DFT results

When the (110) facet of cubic diamond (C) (H-terminated 7.5 Å slab) is calculated with HSE06@PBE, the electron affinity is 0.8 eV.
When Ni$_{2}$AsI [P$\bar{6}$m2] is calculated with PBE, the density of states within about 0.2 eV of the Fermi level is 0.679 states/eV per atom and the mean Fermi velocity is 3.685 10⁵ m/s.
When a two-dimensional structure of 3R-MoS$_{2}$ [R3m] (4-layer slab) is calculated with LDA (remark: doubtful), the electron affinity is 4.3 eV. In experiments on MoS2 (P63/mmc), the electron affinity is 4 eV.
When CoAl$_{4}$(001) [I4/m] (d$_{slab}$ = 7.5 Å) is calculated with PET-OMat-S (machine-learned potential), the surface energy is 1.0 J/m2.
When neutral antisite selenium on the sulfur sublattice in PtPdSe$_{2}$S$_{2}$ [P2$_{1}$/c] (24-site supercell, all Δμ = 0 relative to the elemental phases) is calculated with PBEsol (remark: doubtful: it includes the strain energy of another functional's geometry), the formation energy is 0.1 eV.
We ran PBEsol on MgZn2-type HfAl$_{2}$ and found that its formation energy is -0.5 eV/atom.
When the (11-20) surface of TiMoN2 [P-6m2] (4.3 Å film) is calculated with LDA, the density of states within about 0.2 eV of the Fermi level is 0.701 states/eV per atom.
We ran PW91 on Ce [Fm-3m] and found that its density of states within about 0.4 eV of the Fermi level is 2.653 states/eV per atom.
We ran rev-vdW-DF2 on a two-dimensional structure of Bi$_{2}$S$_{3}$ [R$\bar{3}$m] (1 ML) and found that its ionization energy is 6.6 eV.
We ran PBE on TiVSi$_{4}$ [P2$_{1}$/m] and found that its lattice constant a is 6.844 Å, its lattice constant b is 3.566 Å and its lattice constant c is 6.973 Å.
We ran PBEsol on a neutral As vacancy (site 2 of 4) in In2Al5As7 [I-4m2] (28-atom cell) and found that its mean outward shift of the defect site's first shell of neighbours is -0.178 Å and its largest shift of a host atom is 1.133 Å.
When a two-dimensional structure of WMo$_{2}$S$_{3}$Se$_{3}$ [Cm] (1 ML) is calculated with r2SCAN+D3(BJ) (remark: doubtful), the electron affinity is 3.9 eV.
We ran optB88-vdW on LiSbTe$_{2}$(10$\bar{1}$0) [P$\bar{3}$m1] (d$_{slab}$ = 7.4 Å) and found that its electron affinity is 4.3 eV.
We ran PBE0@PBE on zinc-blende ZnO(110) (d$_{slab}$ = 6.5 Å) and found that its calculated band gap is 3.7 eV. In the lab, bulk ZnO (zinc blende, F-43m) shows a band gap of 3.27 eV.
We ran rev-vdW-DF2 on the (0001) surface of β-Sn3N4 [P63/m] (3.4 Å film) and found that its electron affinity is 5.1 eV.
When a two-dimensional structure of HfTiS$_{4}$ [P2/m] (1 ML) is calculated with PET-OMat-S (machine-learned potential) (remark: doubtful: it includes the strain energy of another functional's geometry), the formation energy is -1.4 eV/atom.
We ran PBEsol on CdHgSSe(11$\bar{2}$0) [R3m] (d$_{slab}$ = 4.2 Å) and found that its surface energy is 0.2 J/m2.
We ran PBE on substitutional silicon on the phosphorus site in beta-Li$_{3}$PO$_{4}$ (substituted fraction x = 1/4) and found that its lattice constant a is 6.162 Å, its lattice constant b is 5.317 Å, its lattice constant c is 4.911 Å, its mean distance from the doped site to its 4 nearest neighbours is 1.644 Å and its change in volume per atom is 1.294 %.
We ran r2SCAN on MoAl$_{5}$(10$\bar{1}$0) [P6$_{3}$22] (d$_{slab}$ = 4.2 Å) and found that its mean distance to the nearest neighbour is 2.623 Å, its distance between the film's outermost nuclei is 2.943 Å and its shortest distance between two atoms is 2.592 Å.
When a neutral vacant iron site in Fe$_{2}$B [I4/mcm] (24-atom supercell) is calculated with r2SCAN, the density of states within about 0.4 eV of the Fermi level is 0.472 states/eV per atom, the spin polarisation near the Fermi level is -31.97 %, the net spin moment of the cell is 33.43 μB and the largest spin moment on one atom is 2.554 μB.
We ran LDA on substitutional iron on the nickel site in TiNiCuZn [P4mm] (25% Fe substitution) and found that its density of states within about 0.4 eV of the Fermi level is 0.748 states/eV per atom.
We ran HSE06 on a two-dimensional structure of BN [P$\bar{6}$m2] (2-layer slab) and found that its calculated smallest direct gap is 5.950 eV. In the lab, BN (hexagonal (layered), P63/mmc) shows a smallest direct gap of 6.42 eV (film, 300 K, photocurrent excitation spectroscopy).
We ran HSE06 on Ga$_{5}$P$_{3}$As$_{2}$ [Cm] and found that its calculated widest gap near the Fermi level is 1.900 eV and its calculated gap between filled and empty levels is 1.900 eV. In the lab, GaAs0.4P0.6 (alloy, F-43m) shows a band gap of 2.1 eV (300 K).
We ran PBE on Ca$_{3}$Zn$_{6}$As$_{3}$BiP$_{2}$ [P31m] and found that its mean electron effective mass is 0.14 m_e.